DFT results

Crystal & Symmetry & Case & Functional & Remark & Result & lab value \\
\hline
ordered Ge$_{0.5}$SiSn$_{0.5}$C & Cm & under uniaxial strain of +1.5% in the [010] direction, other dimensions fixed & PBEsol & - & N(E) within ~0.2 eV of E$_F$ 0.099 states/eV per atom; strain energy 1.898 meV/atom; σ$_{uniaxial}$ (tensile > 0) 2.859 GPa & - \\
Ni & Fm-3m & - & PBE & - & N(E) within ~0.2 eV of E$_F$ 1.673 states/eV per atom; Fermi velocity averaged over the Fermi surface 2.822 10⁵ m/s; spin polarization near E$_F$ -78.99 %; modulus of rigidity (Hill average) 96.21 GPa; Young's modulus (Voigt–Reuss–Hill average) 249.0 GPa; C$_{12}$ 161.4 GPa & shear modulus = 78.5 GPa (fcc), Young's modulus = 218 GPa (mean of published measurements), C12 = 152 GPa (single crystal, 298 K) \\
WSeTe & - & two-dimensional (2D) nanosheet & HSE06 & - & calculated direct band gap 1.820 eV & - \\
ReMoTe$_4$ & C2/m & - & rev-vdW-DF2 & - & lattice constant a 29.30 angstrom; lattice parameter b 3.418 angstrom; lattice constant c 6.209 angstrom; ρ$_{calc}$ 8.622 g/cc; nearest-neighbor distance averaged over all atoms 2.703 angstrom; lattice parameter β (conventional cell) 100.9 degrees & - \\
rock-salt germanium carbide & - & - & r²SCAN & without LO-TO splitting & highest Γ-point phonon frequency 158 cm-1 & - \\
InSbSe$_3$ & R3m & - & rVV10 & without LO-TO splitting & highest Γ-point phonon frequency 191 cm-1 & - \\
Ge$_2$N$_2$O & Cmc2$_1$ & - & PBEsol & - & harmonic average of the effective mass of holes over crystal directions 1.511 m_0 & - \\
1T-hafnium(IV) selenide & P$\bar{3}$m1 & - & LDA & doubtful: the gap is so narrow that the bands may be crossed or inverted & calculated direct band gap 1.253 eV & smallest direct gap = 2.02 eV (1T, reflectivity) \\
B$_2$NP & P3m1 & - & r²SCAN+D3(BJ) & - & N(E) within ~0.4 eV of E$_F$ 0.166 states/eV per atom & - \\
ordered In$_{0.5}$Ga$_{0.5}$Se$_{0.25}$Te$_{0.75}$ & Fmm2 & - & SCAN & doubtful: it includes the strain energy of another functional's geometry & E$_{form}$ -0.31 eV atom⁻¹ & - \\
TlMn$_2$O$_4$ & Pnma & - & PBE+U & - & E$_{form}$ -1.69 eV atom⁻¹ & - \\
AlFeLa$_2$O$_6$ & Fm$\bar{3}$m & at a pressure of 7.5 GPa & vdW-DF2 & - & net magnetic moment μ 0.50 Bohr magnetons per atom & - \\
ordered Sn$_{0.5}$Ge$_{0.5}$O & P4mm & - & HSE06 & doubtful: it includes the strain energy of another functional's geometry & energy relative to the P4/nmm ordering 4.198 meV/atom & - \\
Sn$_2$AuAg$_5$ & Pm & - & WC & - & N(E) within ~0.2 eV of E$_F$ 0.264 states/eV per atom & - \\
Al$_2$GaAsSb$_2$ & Imm2 & - & PBE & - & mean atomic volume 28.1 Å^3/atom & - \\
SnZrCl$_8$ & P2 & - & PBE+D3(BJ) & - & ρ$_{calc}$ 2.977 g/cc; nearest-neighbor distance averaged over all atoms 2.398 angstrom; lattice constant a 6.199 angstrom; lattice parameter b 7.374 angstrom; lattice constant c 6.340 angstrom; lattice parameter β (conventional cell) 108.2 degrees & - \\
SnAl$_4$Cu$_4$Pd & Cm & - & PBEsol & - & mean atomic volume 14.8 Å^3/atom & - \\
ordered GeSTe$_{0.5}$Se$_{0.5}$ & - & two-dimensional (2D) nanosheet, +1.6% in-plane biaxial strain & LDA & - & N(E) within ~0.2 eV of E$_F$ 0.308 states/eV per atom; strain energy 5.287 meV/atom; average in-plane stress (tensile positive) 1.621 N/m & - \\
TaTiNb2Cu4 & P4mm & at 4 GPa & r²SCAN & - & mean atomic volume 14.5 Å^3/atom & - \\
PbSn$_2$Si$_5$ & Pm & - & PET-OMat-S (machine-learned potential) & - & lowest zone-center optical phonon frequency (negative if imaginary) 47.03 cm-1 & - \\
Nb$_2$OC & Imm2 & - & SevenNet-0 (machine-learned potential) & - & modulus of rigidity (Hill average) 85.77 GPa; Young's modulus (Voigt–Reuss–Hill average) 231.2 GPa; Hill-averaged Poisson ratio 0.348; speed of sound (longitudinal, polycrystalline) 6.903 km s⁻¹; aggregate shear-wave velocity V$_S$ 3.332 km s⁻¹; Debye characteristic temperature from elastic data 494.1 K & - \\
Re$_3$TiS$_4$Te$_4$ & R3m & - & PET-MAD-S 1.6 (machine-learned potential) & - & C$_{44}$ 19.56 GPa; Hill-averaged Poisson ratio 0.315; speed of sound (longitudinal, polycrystalline) 3.485 km s⁻¹; aggregate shear-wave velocity V$_S$ 1.812 km s⁻¹; Debye characteristic temperature from elastic data 215.9 K & - \\
In$_3$P$_2$As & Imm2 & - & PBE+D2 & doubtful: the gap is so narrow that the bands may be inverted & electron effective mass m* 0.03 m_0 & - \\
ThCr2Si2-type BaPd2As2 & I4/mmm & - & PBEsol & - & mean atomic volume 20.9 Å^3/atom & - \\
CoSi (cobalt monosilicide) & Fm$\bar{3}$m & - & WC & doubtful: it includes the strain energy of another functional's geometry & E$_{form}$ 0.04 eV atom⁻¹ & CoSi (P213): formation enthalpy = -100 kJ/mol (298 K) \\
CoRu$_2$MnGe$_2$ & P3m1 & - & SevenNet-l3i5 (machine-learned potential) & - & modulus of rigidity (Hill average) 35.88 GPa; Young's modulus (Voigt–Reuss–Hill average) 101.5 GPa; C$_{11}$ 277.0 GPa; C$_{12}$ 202.7 GPa; C$_{13}$ 149.1 GPa; C$_{33}$ 251.7 GPa & - \\
rhombohedral potassium metaniobate & - & - & LDA & - & mean atomic volume 12.4 Å^3/atom & KNbO3 (P4mm): volume = 12.98 Å³/atom (diffraction) \\
Mg2ZnO3 & P-3m1 & +2.4% biaxial strain in the (0001) plane & LDA & - & strain energy 12.05 meV/atom; ⟨σ$_∥$⟩ (tension positive) 8.761 GPa & - \\
ReMoO6 & P4212 & on the lattice of WMoO6 & PBE & - & N(E) within ~0.4 eV of E$_F$ 0.219 states/eV per atom & - \\
ordered W$_{0.5}$Mo$_{0.5}$Te$_2$ & - & two-dimensional (2D) nanosheet, +2.4% in-plane biaxial strain & MACE-MPA-0 (machine-learned potential) & - & strain energy 12.91 meV/atom; average in-plane stress (tensile positive) 2.207 N/m & - \\
InSbTe$_3$ & Immm & at a pressure of 2 GPa & LDA & - & mean atomic volume 29.0 Å^3/atom & - \\
In$_2$Mn$_3$Re$_3$C$_2$ & P4mm & - & PET-OMat-S (machine-learned potential) & not the ground state & mean atomic volume 13.6 Å^3/atom & - \\